crystal & space group & case & theory & remark & result & measured \\
\hline
NaHSe & P4/nmm & on the lattice of NaHS & HSE06+D3 & - & optical transition energy (median) 7.856 eV & - \\
Zn3Hg5Se4Te4 & Cm & ordered P1 structure with 50% unlike-atom pairs & Stillinger-Weber (force field) & - & atomic volume 28.6 Å^3/atom & - \\
Bi2Sb2Se3Te3 & R3m & - & GGA-PBEsol & - & calculated lowest direct band-gap energy E_dir 0.172 eV & - \\
Pb2Sn2STe3 & P4/mmm & - & r²SCAN & - & unit-cell parameter a 4.497 Å; c-axis length 12.60 Å; crystal density 6.951 g cm⁻³; average nearest-neighbor distance ⟨d_NN⟩ 3.078 Å & - \\
Co4CuSe8 & F-43m & -1.2% uniaxial strain along [001] & r²SCAN & - & crystal density 6.442 g cm⁻³; average nearest-neighbor distance ⟨d_NN⟩ 2.339 Å; distance from copper to the closest atom in its first coordination shell 2.332 Å; longest center-to-vertex distance in the Cu coordination polyhedron 2.332 Å; mean transverse normal strain 0.422 % & - \\
Hf3Zr3CoSb2 & P-62m & - & PET-OMat-S (machine-learned potential) & - & formation energy from the elements -0.56 eV/atom & - \\
In2SbAs & P-6m2 & external pressure of 3 GPa & GGA-PBEsol & - & electronic density of states near the Fermi level (within about 0.4 eV) 0.428 states/eV per atom & - \\
thiourea (CH4N2S) & Pnma & +1.2% [001] uniaxial strain & HSE06+D3 & - & calculated band gap E_g 4.62 eV & - \\
Cd4STe3 & P3m1 & - & HSE & - & calculated band gap E_g 1.11 eV & - \\
Tl2GeSe3 & P-1 & +1.5% biaxial strain parallel to (001) & r²SCAN & - & calculated lowest direct band-gap energy E_dir 1.627 eV & unstrained Tl2GeSe3 (triclinic, P-1): band gap = 1.7 eV \\
thallium(I) sulfide & C2/m & - & WC & doubtful: it includes the strain energy of another functional's geometry & formation energy from the elements -0.32 eV/atom & Tl2S (R-3): formation enthalpy = -22.7 kcal/mol, or -0.328 eV/atom (298 K) \\
SrCd6ZnAg3 & Amm2 & - & r²SCAN & - & atomic volume 22.0 Å^3/atom & - \\
HfSn3O8 & Cmmm & -1.5% biaxial strain parallel to (100) & PBE0@PBE & - & calculated lowest direct band-gap energy E_dir 4.647 eV & - \\
ZnAl2Se4 & R-3m & +3% biaxial strain in the (0001) plane, other dimensions held & r2SCAN-L & - & calculated band gap E_g 1.10 eV & unstrained ZnAl2Se4 (I-4): band gap = 3.52 eV (13 K, optical energy gap) \\
Cd2PbS3 & P-3m1 & - & MACE-MPA-0 (machine-learned potential) & - & Hill shear modulus 25.44 GPa; VRH-averaged elastic modulus E 67.34 GPa; elastic constant C11 93.36 GPa; elastic constant C12 47.60 GPa; elastic constant C13 48.09 GPa; elastic constant C33 98.84 GPa & - \\
RuNi4Al5 & P3m1 & at 2 GPa & r2SCAN+rVV10 & - & electronic density of states near the Fermi level (within about 0.2 eV) 0.624 states/eV per atom & - \\
LiCuIn2Se2S2 & C2 & - & r²SCAN & - & average electron effective mass 0.16 m_0 & - \\
Mo4SnS6Se4 & P3m1 & external pressure of 0.5 GPa & r2SCAN+rVV10 & - & atomic volume 19.7 Å^3/atom & - \\
stannite Cu2ZnSiTe4 & I-42m & -1.5% [110] uniaxial strain & HSE & - & unit-cell parameter a 5.941 Å; c-axis length 12.05 Å; crystal density 5.706 g cm⁻³; average nearest-neighbor distance ⟨d_NN⟩ 2.560 Å; distance from silicon to the closest atom in its first coordination shell 2.533 Å; longest center-to-vertex distance in the Si coordination polyhedron 2.539 Å & unstrained Cu2ZnSiTe4 (stannite, I-42m): density = 5.77 g/cm³ (300 K, X-ray); unstrained Cu2ZnSiTe4 (tetragonal, I-42m): a = 5.98, c = 11.78 Å \\
Co4Pt3Mn2 & C2/m & -2.4% biaxial strain parallel to (001) & GGA-PBEsol & - & atomic volume 12.2 Å^3/atom & - \\
Mg6BiSbN & F-43m & +2% biaxial strain parallel to (001) & r²SCAN & - & atomic volume 20.0 Å^3/atom & - \\
Zr3NbAl2C2 & P3m1 & - & MN12-SX & - & electronic density of states near the Fermi level (within about 0.2 eV) 0.238 states/eV per atom & - \\
CrNb2CN2 & P-3m1 & - & LDA (VWN) & - & magnetic moment per atom 0.44 Bohr magnetons per atom & - \\
Pd2PtB2 & C2 & - & r²SCAN & - & electronic density of states near the Fermi level (within about 0.2 eV) 0.142 states/eV per atom & - \\